Calculated properties

With PBEsol, we obtain for In2GaPBi2 [P3m1] (remark: without LO-TO splitting) a highest-frequency Γ mode without LO–TO splitting of 285 cm-1. Calculations on AsP11Sr4 [#1] with HSE06 (remark: without LO-TO splitting) yield a highest-frequency Γ mode without LO–TO splitting of 489 cm-1. Calculations on cubic perovskite rubidium magnesium trichloride (biaxial ε∥ = -1%, (110) plane) with PBEsol+D3 (remark: without LO-TO splitting) yield a highest-frequency Γ mode without LO–TO splitting of 315 cm-1. Calculations on Pd2V [#63] with PBEsol (remark: without LO-TO splitting) yield a highest-frequency Γ mode without LO–TO splitting of 233 cm-1. With PBEsol, we obtain for CaF6NaRb2 [#225] (12 GPa) (remark: without LO-TO splitting) a highest-frequency Γ mode without LO–TO splitting of 562 cm-1. Calculations on CaSrZn [#129] with HSEsol (remark: without LO-TO splitting) yield a highest-frequency Γ mode without LO–TO splitting of 214 cm-1. With MACE-MPA-0 (machine-learned potential), we obtain for Al2AsIn2PSb2 [#8] (uniaxial strain ∥ [100]: -1%) (remark: without LO-TO splitting) a highest-frequency Γ mode without LO–TO splitting of 339 cm-1. Calculations on CdLi2SSe2SiTe [#8] (under biaxial strain of +2.4% in the (001) plane, other dimensions fixed) with PBEsol (remark: without LO-TO splitting) yield a highest-frequency Γ mode without LO–TO splitting of 471 cm-1. Calculations on Al3As2Ga2P3 [#44] with GFN1-xTB (tight binding) (remark: without LO-TO splitting) yield a highest-frequency Γ mode without LO–TO splitting of 406 cm-1. Calculations on CaRh2SiZn [#107] (5 GPa) with PET-MAD-S 1.6 (machine-learned potential) (remark: without LO-TO splitting) yield a highest-frequency Γ mode without LO–TO splitting of 398 cm-1. With r2SCAN, we obtain for Cu4InY [#216] (remark: without LO-TO splitting) a highest-frequency Γ mode without LO–TO splitting of 259 cm-1. Calculations on Pb4CdSTe4 [R-3m] with PBEsol (remark: without LO-TO splitting) yield a highest-frequency Γ mode without LO–TO splitting of 186 cm-1. Calculations on SbTiZn5 [#123] with PET-OMat-S (machine-learned potential) (remark: without LO-TO splitting) yield a highest-frequency Γ mode without LO–TO splitting of 238 cm-1. In experiments on LiI (Fm-3m), the highest zone-centre phonon is 144 cm⁻¹ (film, far-infrared transmission). With rev-vdW-DF2, we obtain for LiI [P-3m1] (-0.5% uniaxial strain along [1-100]) (remark: without LO-TO splitting) a highest-frequency Γ mode without LO–TO splitting of 298 cm-1. With PET-MAD-S 1.6 (machine-learned potential), we obtain for CuInZr6 [#200] (remark: without LO-TO splitting) a highest-frequency Γ mode without LO–TO splitting of 207 cm-1. With MACE-MPA-0 (machine-learned potential), we obtain for BaZnGe [P63/mmc] (+2.4% biaxial strain in the (0001) plane, other dimensions held) (remark: without LO-TO splitting) a highest-frequency Γ mode without LO–TO splitting of 141 cm-1. With PBEsol, we obtain for Ga3AlBN5 [R3m] (remark: without LO-TO splitting) a highest-frequency Γ mode without LO–TO splitting of 1094 cm-1. With HSE06, we obtain for Co4Ge3SiV4 [#215] (remark: without LO-TO splitting) a highest-frequency Γ mode without LO–TO splitting of 395 cm-1. Calculations on I3RbV [#194] (lattice fixed to that of CsVI3) with r2SCAN (remark: without LO-TO splitting) yield a highest-frequency Γ mode without LO–TO splitting of 223 cm-1. With rVV10, we obtain for S2Se5TeTi4 [#156] (remark: without LO-TO splitting) a highest-frequency Γ mode without LO–TO splitting of 325 cm-1. Calculations on InY2Zn [#123] (uniaxial strain ∥ [001]: -2.4%) with HISS (remark: without LO-TO splitting) yield a highest-frequency Γ mode without LO–TO splitting of 170 cm-1. With PBEsol, we obtain for rock-salt TiC [Fm-3m] (-1.5% uniaxial strain along [001]) (remark: without LO-TO splitting) a highest-frequency Γ mode without LO–TO splitting of 581 cm-1. Calculations on Pt2Ti3W [#123] with PBEsol (remark: without LO-TO splitting) yield a highest-frequency Γ mode without LO–TO splitting of 298 cm-1. With SevenNet-0 (machine-learned potential), we obtain for GeN2OTi [#107] (remark: without LO-TO splitting) a highest-frequency Γ mode without LO–TO splitting of 802 cm-1. With HSE06, we obtain for Cd5STe4 [#82] (remark: without LO-TO splitting) a highest-frequency Γ mode without LO–TO splitting of 250 cm-1. With PBEsol, we obtain for copper(I) tetracyanoborate [#215] (remark: without LO-TO splitting) a highest-frequency Γ mode without LO–TO splitting of 2266 cm-1. With r2SCAN, we obtain for Ga3Mg2 [#166] (remark: without LO-TO splitting) a highest-frequency Γ mode without LO–TO splitting of 276 cm-1. Calculations on Mo4NbTi [#216] with HSE06 (remark: without LO-TO splitting) yield a highest-frequency Γ mode without LO–TO splitting of 372 cm-1. Calculations on Ca3P4Zn2 [#12] with SevenNet-0 (machine-learned potential) (remark: without LO-TO splitting) yield a highest-frequency Γ mode without LO–TO splitting of 329 cm-1. Calculations on lanthanum aluminum oxide [#194] with PBEsol (remark: without LO-TO splitting) yield a highest-frequency Γ mode without LO–TO splitting of 889 cm-1. Measurements on unstrained BN (hexagonal, AA' stacking, P63/mmc) find a highest zone-centre phonon of 1367 cm⁻¹ (infrared spectroscopy). With LDA, we obtain for hexagonal boron nitride (uniaxial strain ∥ [1-100]: -1.5%) (remark: without LO-TO splitting) a highest-frequency Γ mode without LO–TO splitting of 1435 cm-1. Calculations on Pb2SSe2Sn2Te [#8] with HSE06 (remark: without LO-TO splitting) yield a highest-frequency Γ mode without LO–TO splitting of 176 cm-1.